When monoclinic Na3V6O13 [#12] is calculated with r²SCAN, the largest local magnetic moment (spin contribution) is 1.520 μB. We ran PBE+U on orthorhombic GeVFeO4 [#19] and found that its largest local magnetic moment (spin contribution) is 3.750 μB. We ran RPBE on orthorhombic lithium manganese(III) oxide (LiMnO2) [#70] ((001)-plane biaxial strain: -1.5%) and found that its largest local magnetic moment (spin contribution) is 3.369 μB. In experiments on LiMnO2 (Pmmn), the ordered moment is 3.69 μB (for Mn, at 11 K, by neutron diffraction, on a powder). We ran RPBE on a sheet of ordered FeSe0.5Te0.5 and found that its largest local magnetic moment (spin contribution) is 1.789 μB. We ran r²SCAN on tetragonal Ca3V2O5F2 [#139] and found that its largest local magnetic moment (spin contribution) is 1.690 μB. When monoclinic nickel thiophosphate (NiPS3) [#12] (uniaxial [100] strain of +3%) is calculated with HSE (remark: not the ground state), the largest local magnetic moment (spin contribution) is 1.491 μB. When unstrained NiPS3 (monoclinic layered honeycomb, C2/m) is measured, the ordered moment is 1.05 μB (for Ni, quoted from earlier experiment). When tetragonal NaFeBr4 [#123] is calculated with GGA-PBEsol, the largest local magnetic moment (spin contribution) is 3.477 μB. We ran GGA-PBEsol on orthorhombic CeLaZn4 [#44] ((001)-plane biaxial strain: +1.5%) and found that its largest local magnetic moment (spin contribution) is 0.372 μB, its strain energy Es is 2.081 meV per atom and its half-trace of the in-plane stress tensor (compression negative) is 1.145 GPa. We ran rVV10 on monoclinic iron phosphorus trisulfide (FePS3) [#12] ((001)-plane biaxial strain: +1.5%) and found that its largest local magnetic moment (spin contribution) is 3.343 μB, its strain energy Es is 3.880 meV per atom and its half-trace of the in-plane stress tensor (compression negative) is 2.034 GPa. Experimentally, unstrained FePS3 (monoclinic layered, C2/m) has an ordered moment of 4.52 μB (single crystal, for Fe, 2 K, single-crystal neutron diffraction). We ran PBE+U on triclinic RbCuMnF6 [#2] and found that its largest local magnetic moment (spin contribution) is 3.840 μB. When orthorhombic chromium niobate (CrNbO4) [#65] (under uniaxial strain of +2.25% in the [010] direction, other dimensions fixed) is calculated with HSE, the largest local magnetic moment (spin contribution) is 2.473 μB. When AgCrSe2 [R3m] (+3% biaxial strain in the (11-20) plane) is calculated with GGA-PBE, the largest local magnetic moment (spin contribution) is 2.816 μB, the strain energy Es is 13.12 meV per atom and the half-trace of the in-plane stress tensor (compression negative) is 3.250 GPa. In the lab, unstrained AgCrSe2 (R3m) shows an ordered moment of 2.55 μB (for Cr, powder neutron diffraction). We ran DFT-LDA on CoBr2 [P-3m1] (spins alternating (10-11) planes) and found that its largest local magnetic moment (spin contribution) is 1.725 μB. As measured, CoBr2 (P-3m1) has an ordered moment of 2.8 μB (for Co, neutron diffraction). We ran r²SCAN on YFeO3 [P63/mmc] (+4.5% biaxial strain in the (0001) plane, other dimensions held) (remark: not the ground state) and found that its largest local magnetic moment (spin contribution) is 4.116 μB, its strain energy Es is 52.10 meV per atom and its half-trace of the in-plane stress tensor (compression negative) is 13.46 GPa. We ran r²SCAN on tetragonal NbZrCrN3 [#107] (remark: not the ground state; doubtful: differences from other cells or methods may come from unequal k-meshes, smearings or other settings) and found that its largest local magnetic moment (spin contribution) is 2.568 μB. We ran PBEsol+U on orthorhombic Sr2Mn2O5 [#55] (FM) and found that its largest local magnetic moment (spin contribution) is 3.725 μB. Experimentally, Sr2Mn2O5 (Pbam) has an ordered moment of 3.44 μB (for Mn, 20 K, neutron powder diffraction). We ran DFT-LDA on lacunar spinel Mo4AlS8 [#216] (external pressure of 4.5 GPa) (remark: doubtful: the smearing may have much effect on the result) and found that its largest local magnetic moment (spin contribution) is 0.000 μB. We ran r²SCAN on hexagonal Y2MnFeO6 [#187] (external pressure of 8 GPa) (remark: not the ground state) and found that its largest local magnetic moment (spin contribution) is 3.632 μB. When rhombohedral cobalt metastannate (CoSnO3) [#148] is calculated with GGA-PBEsol (remark: not the ground state), the largest local magnetic moment (spin contribution) is 2.481 μB. We ran DFT-LDA on tetragonal Cu2MnSnO4 [#121] and found that its largest local magnetic moment (spin contribution) is 3.936 μB. When MnZnO3 [R32] (+1.5% biaxial strain in the (0001) plane) is calculated with DFT-LDA, the largest local magnetic moment (spin contribution) is 2.496 μB. When FeN [Fm-3m] is calculated with GGA-PBEsol (remark: not the ground state; doubtful), the largest local magnetic moment (spin contribution) is 2.016 μB. When MgFe3Se4 [P-4m2] (spins alternating (110) planes) is calculated with r²SCAN, the largest local magnetic moment (spin contribution) is 3.208 μB. We ran rev-vdW-DF2 on FeI2 [P-3m1] (-3% biaxial strain in the (0001) plane) and found that its largest local magnetic moment (spin contribution) is 3.311 μB, its strain energy Es is 11.77 meV per atom and its half-trace of the in-plane stress tensor (compression negative) is -2.268 GPa. Experimentally, unstrained FeI2 (P-3m1) has an ordered moment of 3.7 μB (for Fe). We ran GGA-PBEsol on cubic YNiBi [#216] (in the YPdBi lattice) and found that its largest local magnetic moment (spin contribution) is 0.000 μB. When hexagonal Gd8CoHg3 [#186] is calculated with PBE+U, the largest local magnetic moment (spin contribution) is 7.060 μB. We ran DFT-LDA on tetragonal La3FeAl2O9 [#123] (remark: doubtful: the k-mesh, or the interpolation on it, may be too coarse) and found that its largest local magnetic moment (spin contribution) is 2.314 μB. When beta-LiVAsO5 (uniaxial [100] strain of +1.5%) is calculated with PBE+U, the largest local magnetic moment (spin contribution) is 1.036 μB. We ran PBEsol+U on TiVO4 [Cmmm] (+1% biaxial strain in the (010) plane, other dimensions held) and found that its largest local magnetic moment (spin contribution) is 1.037 μB. We ran PBE+U on monoclinic Sr3CuCrO6 [#15] and found that its largest local magnetic moment (spin contribution) is 2.890 μB. When double perovskite Ba2NiMoO6 (external pressure of 4 GPa) is calculated with LDA+U, the largest local magnetic moment (spin contribution) is 1.738 μB. As measured, Ba2NiMoO6 (Fm-3m) has an ordered moment of 2.04 μB (for Ni, by neutron diffraction, on a powder). When EuZnP [P63/mmc] is calculated with PBE+U, the largest local magnetic moment (spin contribution) is 6.740 μB.